DFT results

| compound | space group | case | functional | result | measured |
|---|---|---|---|---|---|
| ZnO2 | Pa-3 | -4.5% biaxial strain in the (001) plane, other dimensions held | r²SCAN | theoretical E<sub>g</sub> (direct) 3.072 eV | - |
| rhombohedral CdGa<sub>4</sub>P<sub>4</sub>Se | No. 160 | - | r²SCAN | theoretical E<sub>g</sub> (direct) 1.681 eV | - |
| Rb2SF4Cl2 | I4/m | - | HSE03 | theoretical E<sub>g</sub> (direct) 2.867 eV | - |
| wurtzite beryllium oxide | - | - | HLE17 | theoretical E<sub>g</sub> (direct) 8.710 eV | band gap = 10.6 eV (wurtzite) |
| cubic carbon | No. 227 | -1.2% uniaxial strain parallel to [111] | GGA-PBEsol | theoretical E<sub>g</sub> (direct) 5.447 eV | unstrained C (diamond, Fd-3m): smallest direct gap = 7.3 eV (Γ25'v to Γ15c) |
| Fe2Al3Ga | C2 | +1% biaxial strain in the (001) plane, other dimensions held | HSE | theoretical E<sub>g</sub> (direct) 1.083 eV; E<sub>strain</sub> 2.847 meV atom⁻¹; average in-plane stress (tensile positive) 3.588 GPa | - |
| tetragonal Ga<sub>5</sub>PAs<sub>4</sub> | No. 119 | - | HSE | theoretical E<sub>g</sub> (direct) 1.623 eV | GaP0.2As0.8 (alloy, F-43m): band gap = 1.67 eV (polycrystal, 1e+17 carriers per cm³, 300 K, direct, electroreflectance) |
| beta-aluminum titanate | No. 63 | uniaxial ε_[001] = +2%, ε<sub>⊥</sub> = 0 | HISS | theoretical E<sub>g</sub> (direct) 5.803 eV | - |
| chalcopyrite CuInSe2 | I-42d | - | r²SCAN0 | theoretical E<sub>g</sub> (direct) 1.762 eV | band gap = 1.02 eV (chalcopyrite, approximate) |
| tetragonal Ti<sub>4</sub>Pt<sub>4</sub>In<sub>2</sub>BiSb | No. 82 | +3% uniaxial strain parallel to [110] | DD-r²SCANH+SOC | theoretical E<sub>g</sub> (direct) 0.971 eV | - |
| trigonal Mg<sub>5</sub>ZnO<sub>6</sub> | No. 164 | under biaxial strain of +2.25% in the (0001) plane, other dimensions fixed | LDA | theoretical E<sub>g</sub> (direct) 3.330 eV | - |
| rhombohedral KAlC<sub>2</sub>O<sub>6</sub> | No. 148 | - | DD-r²SCANH | theoretical E<sub>g</sub> (direct) 9.738 eV | - |
| monoclinic magnesium metastannate | No. 11 | uniaxial ε_[010] = -2.4%, ε<sub>⊥</sub> = 0 | DSH | theoretical E<sub>g</sub> (direct) 6.188 eV | - |
| rhombohedral YAgOSe | No. 166 | - | GW (G0W0@HSE06) | theoretical E<sub>g</sub> (direct) 1.936 eV | - |
| rhombohedral Na<sub>2</sub>TiTeO<sub>6</sub> | No. 146 | -1.6% biaxial strain parallel to (0001) | HSE | theoretical E<sub>g</sub> (direct) 4.720 eV; E<sub>strain</sub> 6.275 meV atom⁻¹; average in-plane stress (tensile positive) -5.128 GPa | - |
| rhombohedral Sc<sub>2</sub>PbSnO<sub>6</sub> | No. 146 | under biaxial strain of +3% in the (0001) plane, other dimensions fixed | SG4 | theoretical E<sub>g</sub> (direct) 2.176 eV | - |
| monoclinic Ca<sub>4</sub>Au<sub>2</sub>AsP | No. 10 | - | HISS | theoretical E<sub>g</sub> (direct) 0.742 eV | - |
| orthorhombic aluminum tantalate | No. 65 | - | RS-DDH | theoretical E<sub>g</sub> (direct) 4.058 eV | - |
| Ag2LuGaSe4 | I-4 | - | HSE | theoretical E<sub>g</sub> (direct) 2.238 eV | - |
| Al3P2As | P3m1 | +2.25% biaxial strain in the (0001) plane, other dimensions held | ωB97X | theoretical E<sub>g</sub> (direct) 7.458 eV | - |
| InGa2AlP4 | P3m1 | on the lattice of InGa2AlAs4 | evGW0@r²SCAN | theoretical E<sub>g</sub> (direct) 1.699 eV | - |
| CaMoSe4 | I41/a, tetragonal | - | MS2 | theoretical E<sub>g</sub> (direct) 0.197 eV | - |
| monoclinic TaGaSCl<sub>4</sub> | No. 5 | - | r²SCAN | theoretical E<sub>g</sub> (direct) 2.523 eV | - |
| Mg2Zn2S3Se | P3m1 | +2% uniaxial strain along [11-20] | HSE12s | theoretical E<sub>g</sub> (direct) 2.995 eV; E<sub>strain</sub> 1.879 meV atom⁻¹; axial stress under uniaxial loading (tensile positive) 1.353 GPa | - |